With r²SCAN, we obtain for monoclinic gallium sesquisulfide [Cc] a shear modulus of 27 GPa and a Young's modulus of 65 GPa.

Calculations on CuFeRh2O5 [P-6m2] with r²SCAN+U+rVV10 yield a shear modulus of 54 GPa and a Young's modulus of 149 GPa.

With r²SCAN, we obtain for MnCoGe$_{4}$ [I4/m] a shear modulus of 60 GPa and a Young's modulus of 150 GPa.

Calculations on Cu2P2O7 [P-1] with r²SCAN+rVV10 yield a shear modulus of 48 GPa and a Young's modulus of 119 GPa.

With r²SCAN+U, we obtain for NaCuO$_{2}$ (sodium cuprate(III)) [Cmcm] a shear modulus of 26 GPa and a Young's modulus of 68 GPa.

Calculations on CrMoF$_{6}$ [R-3] with r²SCAN+U yield a shear modulus of 31 GPa and a Young's modulus of 70 GPa.

With r²SCAN, we obtain for Mn$_{4}$Rh$_{3}$Pt [R-3m] a shear modulus of 82 GPa and a Young's modulus of 213 GPa.

With r²SCAN, we obtain for Mn$_{2}$TiGa [Fm-3m] a shear modulus of 57 GPa and a Young's modulus of 141 GPa.

Calculations on sarcopside-type Ni3(PO4)2 [P21/c] with r²SCAN+U yield a shear modulus of 63 GPa and a Young's modulus of 160 GPa.

Calculations on Zn$_{3}$MoO$_{6}$ [P31m] with r²SCAN yield a shear modulus of 16 GPa and a Young's modulus of 43 GPa.

With r²SCAN, we obtain for MnCo$_{4}$Al$_{3}$ [Pmmm] a shear modulus of 119 GPa and a Young's modulus of 290 GPa.

Calculations on B$_{6}$P (boron subphosphide) [Cmce] with r²SCAN yield a shear modulus of 167 GPa and a Young's modulus of 388 GPa. Experimentally, B6P (R-3m) has a Young's modulus of 454 GPa (polycrystal, nanoindentation). Experimentally, B6P (R-3m) has a shear modulus of 205 GPa (polycrystal, derived from nanoindentation modulus and X-ray bulk modulus).

Calculations on Cu$_{2}$Mn$_{2}$WTe$_{6}$ [P-42$_{1}$m] with r²SCAN+rVV10 yield a shear modulus of 16 GPa and a Young's modulus of 39 GPa.

Calculations on Co2GeS4 [Pnma] with r²SCAN yield a shear modulus of 37 GPa and a Young's modulus of 98 GPa.

Calculations on Na$_{3}$FeAs$_{2}$ [Ibam] with r²SCAN yield a shear modulus of 17 GPa and a Young's modulus of 43 GPa.

With r²SCAN, we obtain for LaCoAl$_{4}$ [Pmma] a shear modulus of 66 GPa and a Young's modulus of 158 GPa.